DFT results

crystal	symmetry	system	functional	remark	result	observed
Zr3Ru3V2Si	No. 174	-	vdW-DF-C09	-	electronic density of states near the Fermi level (within about 0.4 eV) 0.940 states/eV per atom	-
MnBi2Te4	-	two-dimensional structure, at an in-plane biaxial strain of +0.8%	WC	-	maximum local spin moment 4.477 μB	-
Al4P2AsSb	No. 160	(11-20) slab, 6.1 Å slab	LDA	-	ionization potential 5.33 eV	-
AgTaO3	No. 167	neutral Ag antisite on the Ta site (Ag_Ta), 40-atom supercell	PBEsol	-	mean radial shift ⟨Δr⟩ of the defect's first neighbours (negative if inward) 0.092 Å; maximum host-atom displacement Δr_max 0.181 Å	-
TiW2SnS8	No. 12	-	r2SCAN+rVV10	doubtful: it includes the strain energy of another functional's geometry	E_form -0.82 eV per atom	-
Li4AlTaO6	No. 38	-	PBEsol	-	B0 87 GPa	-
2H-SnS2	No. 164	two-dimensional structure, 2-layer stack	HSE03	-	calculated direct band gap 2.379 eV	bulk SnS2 (P-3m1): smallest direct gap = 2.88 eV (optical measurement)
In2AlP2As	No. 8	(010) slab, 6.2 Å slab	SCAN	doubtful: it includes the strain energy of another functional's geometry	γ_surf 0.80 J/m^2	-
Mo3SnTe8	No. 6	two-dimensional structure, 1L	PBE+D3(BJ)	-	electronic density of states near the Fermi level (within about 0.2 eV) 0.447 states/eV per atom	-
In2GaAlSb4	No. 25	neutral In monovacancy (V_In), 32-atom supercell	PBE	doubtful: the moment doesn't fit the electron count, so bands are partly filled on this k-mesh	total magnetic moment per cell 0.533 μB; maximum local spin moment 0.038 μB	-
HfSiO4	I41/amd	(110) surface, 7.0 Å film	HSE06@PBE	-	calculated direct band gap 6.109 eV	-
PtNi5	No. 65	(100) slab, 5.4 Å slab	PBE	-	electronic density of states near the Fermi level (within about 0.2 eV) 1.674 states/eV per atom; spin polarization near the Fermi level -67.27 %; maximum local spin moment 0.802 μB	-
In2AlGaO6	No. 146	-	PBE+D3(BJ)	doubtful: it includes the strain energy of another functional's geometry	excess enthalpy over a mechanical mixture of R32 InGaO3 and R32 InAlO3 -1.192 meV per atom	-
epsilon-Ag3Sn	No. 59	(100) slab, 7.2 Å slab	vdW-DF-C09	doubtful: the k-mesh, or the interpolation on it, may be too coarse	electronic density of states near the Fermi level (within about 0.2 eV) 0.293 states/eV per atom	-
SiC	No. 156	Ga replacing Si (Ga_Si) (site 2 of 5), 1/20 substitution	PBE+D3(BJ)	-	calculated widest band gap in the vicinity of the Fermi level 1.463 eV; calculated occupied-unoccupied gap 0.000 eV	undoped SiC (α (hexagonal), P63mc): band gap = 3.1 eV
FeB	-	(001) surface slab, slab thickness of about 7 Å	PBEsol	-	vacuum work function 5.10 eV	-
Ta2NbN3	No. 155	Zr replacing Ta (Zr_Ta), 1/8 substitution	r2SCAN	doubtful	substitution energy -0.21 eV	-
rutile VO2	P42/mnm	(100) surface, 9.1 Å film	PBEsol	doubtful: differences from other cells or methods may come from unequal k-meshes, smearings or other settings	maximum local spin moment 1.036 μB	-
GaP	-	-	r2SCAN	-	volume per atom 20.2 Å³ per atom	volume = 20.24 Å³/atom (diffraction)
Mg2CdZn3O6	No. 5	-	PBE	-	mass density 4.851 g/cm^3; average distance from each atom to its closest neighbor 2.006 Å; lattice parameter along the a axis 10.42 Å; length of lattice vector b 4.720 Å; unit-cell parameter c 6.622 Å; lattice parameter β (conventional cell) 107.7 deg	-
low cristobalite (SiO2)	-	(001) slab, 8.9 Å slab	PBE	-	average distance from each atom to its closest neighbor 1.596 Å; film thickness t from the outermost nuclear positions 8.085 Å; shortest nearest-neighbor distance 1.523 Å	-
Hf2Al3NbC6	No. 5	-	MACE-MPA-0 (machine-learned potential)	-	B0 193 GPa	-
AuInTe2	No. 156	-	PBEsol	-	lattice parameter along the a axis 4.543 Å; unit-cell parameter c 7.350 Å	-
BaSr3Sn4O12	No. 111	-	rigid-ion Morse (force field)	-	highest Γ-point phonon frequency of the simulation cell 863.4 cm-1	-